Simulation summary

formula  space group  system  theory  remark  result  measured
MgLuNO  P4/mmm  -  HSE06  -  density 7.945 g cm⁻³; ⟨d_NN⟩ 2.233 Å; unit cell dimension a 3.276 Å; unit-cell edge length c 4.466 Å; ⟨d⟩ from the Lu site to its 6 NNs 2.289 Å  -
Rh2CuGa  Fm-3m  -  PBEsol  -  electron-phonon coupling strength λ 0.233; electronic MFP λ_e (T = 300 K) 11.54 nm  -
Sr₂SnO₂SeS  Cm, monoclinic  biaxial ε_∥ = +0.5%, (100) plane  PBEsol  -  frequency of the lowest Γ-point optical mode (negative values denote imaginary frequencies) 81.79 cm^-1; ⟨ε_∞⟩ 5.651; static refractive index n(0) averaged over directions 2.377  -
ordered Mg₀.₅Zn₀.₅Se  Pmn2₁, orthorhombic  -  r2SCAN  -  reciprocal of the direction-averaged inverse hole effective mass 0.526 mₑ  -
Ga₂Al₄N₃As₃  Cm, monoclinic  uniaxial strain ∥ [100]: -0.8%  HISS  -  strain energy per atom 0.409 meV per atom; σ_uniaxial (tensile > 0) -1.067 GPa  -
YCo2Ag  P4/mmm  -  r2SCAN  doubtful: it relaxed to a cell whose proportions differ from the given one's by over 8%  total magnetic moment per atom 0.57 μB per atom  -
InAl₃N₂As₂  Cm, monoclinic  -  r2SCAN  -  density 4.614 g cm⁻³; ⟨d_NN⟩ 2.126 Å; unit cell dimension a 13.38 Å; cell length b 3.566 Å; unit-cell edge length c 6.350 Å; β (conventional cell) 117.4 degrees  -
AlSnO₃  P3̄1m, trigonal  -  LAK  doubtful: it includes the strain energy of another functional's geometry  E_form -2.45 eV atom⁻¹  -
Ga₂Te₂BrI  Cm, monoclinic  -  optPBE-vdW  -  E_form -0.62 eV atom⁻¹  -
Al2AsSb  Pmn21  -  PET-OMAD-S (machine-learned potential)  -  atomic volume 25.8 Å3/atom  -
HfSiC₂  Pmc2₁, orthorhombic  -  HSE06  -  unit cell dimension a 3.339 Å; cell length b 6.163 Å; unit-cell edge length c 4.890 Å; density 7.611 g cm⁻³; ⟨d_NN⟩ 1.942 Å; shortest bond length from C to its first coordination sphere 1.847 Å  -
tin dibromide  C2/m, monoclinic  uniaxial strain ∥ [100]: -1.5%  rVV10  without LO-TO splitting  top zone-centre optical mode 153 cm^-1  -
ZrNbCSn  P3̄m1, trigonal  -  PBEsol  -  resistivity ρ at 300 K 20.7 μΩ-cm  -
PtAuAl₂  Fm3̄m, cubic  -  PET-OMAD-S (machine-learned potential)  -  atomic volume 15.1 Å3/atom  -
silicon(IV) bromide  I4̄2m, tetragonal  at a pressure of 1 GPa  vdW-DF2  -  atomic volume 32.5 Å3/atom  SiBr4 (P21/c) at ambient pressure: volume 33.91 Å³/atom (147 K, diffraction)
Zr₂Cu₂Si₂AsP  P4mm, tetragonal  -  PET-OMat-S (machine-learned potential)  -  E_form -0.67 eV atom⁻¹  -
Mg₂B  P3̄m1, trigonal  -  SevenNet-0 (machine-learned potential)  without LO-TO splitting  top zone-centre optical mode 572 cm^-1  -
YSbV₂O₈  P2, monoclinic  -  HSE06  -  density 4.076 g cm⁻³; ⟨d_NN⟩ 1.784 Å; unit cell dimension a 5.307 Å; cell length b 6.085 Å; unit-cell edge length c 6.113 Å; β (conventional cell) 114.6 degrees  -
B2NSb  R3m  -  LDA  -  atomic volume 11.6 Å3/atom  -
ordered MgS₀.₈Te₀.₂  I4̄m2, tetragonal  biaxial ε_∥ = -2%, (001) plane  LDA  -  strain energy per atom 2.905 meV per atom; mean biaxial stress (tension positive) -1.002 GPa  -
Mo₂InC  R3m, rhombohedral  -  AM05  -  E_form -0.07 eV atom⁻¹  -
NiIn₂  I4/mcm, tetragonal  -  LDA  -  atomic volume 17.5 Å3/atom  -
Sr₂Y₂O₅  C2/m, monoclinic  -  AM05  -  calculated smallest direct gap 3.517 eV  -
CsYSnCl₆  P312, trigonal  biaxial ε_∥ = -2.25%, (0001) plane  HSE06+BSE  -  E_b (lowest direct exciton) 1.300 eV; energy of the lowest optically active exciton 3.642 eV; index of refraction at 589 nm (excitons included) 1.966  -
Cu₂AlGaI₈  C2, monoclinic  -  PBEsol  -  compression modulus 9 GPa  -
AlSiO₃  P3̄1m, trigonal  -  PBEsol+D3(BJ)  doubtful: it includes the strain energy of another functional's geometry  E_form -2.67 eV atom⁻¹  -
Pb₃SSe₂  C2/c, monoclinic  -  TASK  -  calculated smallest direct gap 1.233 eV  -
Ti₃GaAl₂  Cmmm, orthorhombic  -  PBEsol  -  atomic volume 15.5 Å3/atom  -
niobium monoboride  P2₁/m, monoclinic  -  rev-vdW-DF2  -  atomic volume 11.4 Å3/atom  NbB (Cmcm): volume 11.39 Å³/atom (diffraction)
ScNiAl  P6̄2m, hexagonal  -  PBEsol  -  calculated VBM–CBM gap 0.00 eV  -
KAuO  I4/mmm, tetragonal  -  PBEsol  -  static k value 7.0  -
B6P  R-3m  at 15 GPa  HSEsol  doubtful: the k-points may have missed a band edge, or a crossing of bands  calculated VBM–CBM gap 3.38 eV  B6P (rhombohedral, R-3m) at ambient pressure: band gap 3.4 eV (298 K, indirect)